Mo4MgCa3O16 (C2, monoclinic)
functional: r2SCAN meta-GGA
a: 10.07 angstrom
b-axis lattice constant: 11.51 angstrom
unit-cell edge length c: 6.997 angstrom
calculated density: 4.402 g/cc
mean distance to the closest neighbouring atom: 1.885 angstrom
lattice parameter β (conventional cell): 133.1 degrees

calcium hexafluorotitanate (Fm-3m, cubic)
functional: DD-r2SCANH
calculated smallest valence-to-conduction band gap at the same k-point: 10.78 eV

PdS2Br6 (P-1, triclinic)
functional: rev-vdW-DF2
atomic volume: 28 A^3/atom

RuTl2Cl2Br4 (C2/m, monoclinic), -2.25% biaxial strain in the (010) plane
functional: GGA-PBEsol
atomic volume: 26 A^3/atom

methane (I-43m, cubic), at 1 GPa
functional: DFT-LDA
atomic volume: 7 A^3/atom

Sn2CaTe3 (P-3m1, trigonal)
functional: HSE06 hybrid DFT
calculated energy band gap: 1.0 eV

Ba5TaSb3O15 (P3m1), on the lattice of Sr5TaSb3O15
functional: HSE06 hybrid DFT
calculated energy band gap: 2.9 eV

orthorhombic inverse perovskite Ca3SiO (Pnma, orthorhombic), -0.5% biaxial strain in the (010) plane
functional: HSE06 hybrid DFT
calculated smallest valence-to-conduction band gap at the same k-point: 0.613 eV
E_strained − E_unstrained: 0.541 meV per atom
mean in-plane stress (negative in compression): -0.758 GPa
experiment: unstrained Ca3SiO (Pnma): band gap = 0.87 eV (powder, diffuse reflectance)

SnHfMoSe6 (P3m1)
functional: rVV10
atomic volume: 25 A^3/atom

Pt2AuSn4 (R-3m), +3% biaxial strain in the (0001) plane
functional: r2SCAN meta-GGA
a: 4.533 angstrom
unit-cell edge length c: 27.17 angstrom
calculated density: 10.94 g/cc
mean distance to the closest neighbouring atom: 2.786 angstrom
distance from tin to the closest atom in its first coordination shell: 2.739 angstrom
d_max from Sn to its first coordination shell: 3.003 angstrom

Al6MnCa (P4/mmm, tetragonal)
functional: r2SCAN meta-GGA
remark: doubtful
lowest optical phonon frequency at Γ (imaginary shown as negative): 112.4 cm^-1

GaU (P-6m2, hexagonal)
functional: LDA (VWN)
remark: doubtful
net spin moment: 0.0 μB per atom

Fe2Ca3O5F2 (I4/mmm, tetragonal)
functional: GGA-PBEsol
remark: doubtful: two programs disagree under PBEsol
DOS near E_F (about ±0.4 eV): 0.406 states/eV per atom

BaKI2Br (P4/mmm, tetragonal), at 1.5 GPa
functional: r2SCAN meta-GGA
H − H(Pmmm): 42.00 meV per atom

ordered Ga0.25In0.25Al0.5N (C2/m, monoclinic)
functional: GGA-PBEsol
atomic volume: 10 A^3/atom

C6H10N2O4 (Ibam), at 2 GPa
functional: DD-r2SCANH
calculated smallest valence-to-conduction band gap at the same k-point: 3.606 eV

dolomite-type MgCdC2O6 (R-3)
functional: HSE06+BSE
lowest direct exciton binding energy: 1.918 eV
lowest optically allowed excitonic transition energy: 5.600 eV
BSE refractive index at 589 nm: 1.813

Cd3Pd4 (R-3, rhombohedral)
functional: PET-OMAD-S (machine-learned potential)
formation enthalpy: -0.4 eV per atom

AlVSrS4 (P4/nbm, tetragonal)
functional: r2SCAN meta-GGA
remark: doubtful
reciprocal of the direction-averaged inverse hole effective mass: 2.911 mₑ

In7P5Sb2 (R3m, rhombohedral)
functional: GGA-PBEsol
atomic volume: 28 A^3/atom

MnCu2GeS4 (I-42m, tetragonal)
functional: r2SCAN meta-GGA
atomic volume: 19 A^3/atom

Zr4C (Pm-3m, cubic)
functional: r2SCAN meta-GGA
calculated density: 6.314 g/cc
mean distance to the closest neighbouring atom: 2.506 angstrom
a: 4.628 angstrom
average nearest-neighbor distance at the 6-coordinate C site: 2.314 angstrom

C6H6F8O6 (C2/c, monoclinic), at 2 GPa
functional: PET-OMat-S+D3(BJ) (machine-learned potential)
remark: doubtful: it relaxed to a cell whose proportions differ from the given one's by over 8%
atomic volume: 10 A^3/atom
experiment: C6H6F8O6 (C2/c) at ambient pressure: volume = 11.06 Å³/atom (293 K, diffraction)

MgAg2GeTe4 (I-42m)
functional: HSE06 hybrid DFT
a: 6.331 angstrom
unit-cell edge length c: 12.79 angstrom
calculated density: 5.329 g/cc
mean distance to the closest neighbouring atom: 2.682 angstrom

TaScBa2O6 (P4/mmm, tetragonal), -0.5% uniaxial strain along [001]
functional: r2SCAN meta-GGA
E_strained − E_unstrained: 0.352 meV per atom
σ_uniaxial (tensile > 0): -1.209 GPa

orthorhombic lanthanum lutetium oxide
functional: GGA-PBEsol
reciprocal of the direction-averaged inverse hole effective mass: 1.100 mₑ

MgAg2Mn2O6 (R-3)
functional: HSE06 hybrid DFT
net spin moment: 0.5 μB per atom

RuTeCl (P1, triclinic)
functional: optB88-vdW
remark: doubtful: it includes the strain energy of another functional's geometry
energy relative to the C2/m ordering: -6.489 meV per atom

Ga2NbHf2 (P4/mbm, tetragonal)
functional: PET-OMat-S (machine-learned potential)
arithmetic mean of the Voigt and Reuss shear moduli: 69.36 GPa
Young's modulus (Voigt–Reuss–Hill average): 176.9 GPa
elastic tensor component C11: 222.6 GPa
elastic tensor component C12: 84.51 GPa
elastic tensor component C13: 102.0 GPa
elastic tensor component C33: 167.4 GPa

1T-palladium diselenide, started as octahedral (1T)
functional: HSE12
calculated energy band gap: 0.0 eV
experiment: PdSe2 (layered pentagonal, Pbca): band gap = 0.5 eV (optical transmission and reflection)

TiBa2O3F2 (P4/nmm, tetragonal)
functional: HSE06 hybrid DFT
atomic volume: 16 A^3/atom

Hf4N3 (C2/m, monoclinic), -3% biaxial strain in the (001) plane
functional: HSE06 hybrid DFT
calculated energy band gap: 0.0 eV